First-principles data

crystal	symmetry	system	functional	remark	theoretical band gap [eV]	measured
CuGa3P2Se2	P-4m2, no. 115	same cell size and shape as CuAl3P2Se2	PBEsol	-	0.4	-
Pt2Se3Te	P3m1	-	HISS	-	0.0	-
YPt2Sn	Fm-3m, no. 225	-	r2SCAN	-	0.0	-
rhombohedral perovskite LaAlO3	-	-0.8% [0001] uniaxial strain	AM05	-	3.8	unstrained LaAlO3 (R-3c): band gap 5.6 eV (single crystal, optical measurement)
HfCr5Ga2	P-4m2, no. 115	-	SOGGA11	-	0.0	-
alpha-Ge3N4	-	biaxially strained by +2.4% in the (11-20) plane	LDA	-	2.1	-
Hg4STe3	Amm2, no. 38	-	PBEsol	-	0.0	-
Cs2SnHgBr6	R-3, no. 148	biaxially strained by +2.4% in the (0001) plane	mTASK	-	0.8	-
CsRbHfBr6	I-4, no. 82	-	DD-r2SCANH+SOC	-	5.6	-
MoSi	Cmcm, no. 63	-	mBEEF	-	0.0	-
Rb3K2AgBiSb	R3m, no. 160	-	HSE06	-	1.0	-
La2CSe	P63/mmc, no. 194	-	r2SCAN	-	0.2	-
In2GaP3	P3m1, no. 156	biaxially strained by -0.75% in the (0001) plane	GLLB-SC	-	1.3	-
Na4BaP2	R-3m, no. 166	-	DD-RSH-CAM	-	1.5	-
In3GaAlSb5	R3m, no. 160	sheared by +4.5% between the [0001] and [1-100] axes	optB86b-vdW	-	0.0	-
MgCaS2	R-3m, no. 166	-	LDA	-	2.5	-
AlB2-type MgB2	P6/mmm	-	rSCAN	-	0.0	band gap 0 eV (a metal, no gap)
Fe4CoNi	P2/m, no. 10	-	PBEsol+DMFT	-	0.0	-
AuInTe2	R3m, no. 160	-	HSE06	-	0.0	-
NaAg3SiSe4	P-43m, no. 215	-	HSE06	-	1.6	-
MgCdIn	F-43m, no. 216	-	HSE12s	-	0.0	-
RaP2O6	P-31m, no. 162	-	SCAN+rVV10	-	4.8	-
IrRh2Zn	Cmmm, no. 65	-	r2SCAN	-	0.0	-
PtS2Cl2	C2/m, no. 12	+0.8% [010] uniaxial strain	vdW-DF-cx	-	0.8	-
MgBe2ZnS4	P-42m, no. 111	biaxially strained by -1% in the (001) plane	HSE06	-	4.2	-
ZnCN2	I-42d, no. 122	2 GPa	r2SCANh	-	4.7	ZnCN2 (I-42d) at ambient pressure: band gap 4.32 eV (indirect gap)
PbTiF6	Fm-3m, no. 225	-	LDA	-	3.8	-
Pd3CuZn2	P4/mmm, no. 123	-	OFR2	-	0.0	-
Zr2Al	Amm2	-	HISS	-	0.0	Zr2Al (phase not stated): band gap 0 eV (metallic, no gap)
W2Al2S7O	Imm2, no. 44	-	HSE06	doubtful	0.3	-
Li2O	P42/mnm, no. 136	starting from orthorhombic Pnnm	HSE06	-	5.1	Li2O (Fm-3m): optical gap 6.6 eV (optical absorption)
MgScPt	I4mm	-	HSE06	-	0.0	-